1. BaPd2Sb2 (P4/mmm, no. 123): r2SCAN+rVV10 cell volume per atom 25.4 Å^3/atom
2. KAgO2 (C2/m, no. 12): r2SCAN meta-GGA cell volume per atom 16.3 Å^3/atom
3. MoS2 (C2/m, no. 12): r2SCAN+rVV10 cell volume per atom 18.1 Å^3/atom; vs measured: MoS2 (R3m): volume = 17.61 Å³/atom (diffraction)
4. Cs2ThU3O12 (Fmmm, no. 69): r2SCAN meta-GGA cell volume per atom 17.9 Å^3/atom
5. LuCuSn (P6_3mc, no. 186): DFT (PBE) cell volume per atom 20.9 Å^3/atom
6. LiNi2AlO6 (C2/m, no. 12): r2SCAN meta-GGA cell volume per atom 9.9 Å^3/atom
7. ordered PCl2.5I0.5Br (Cm, no. 8): r2SCAN+D4 cell volume per atom 35.3 Å^3/atom
8. LuThAu2 (Amm2, no. 38): r2SCAN meta-GGA cell volume per atom 24.5 Å^3/atom
9. Si2B2ON4 (C2): r2SCAN meta-GGA cell volume per atom 11.9 Å^3/atom
10. Y2ZnMn2N4 (P3m1): r2SCAN+rVV10 cell volume per atom 13.2 Å^3/atom
11. Cs3Fe2Cl7F2 (C2, no. 5): r2SCAN+U+rVV10 cell volume per atom 26.8 Å^3/atom
12. RhO(OH) (R3m, no. 160): optB86b-vdW cell volume per atom 9.3 Å^3/atom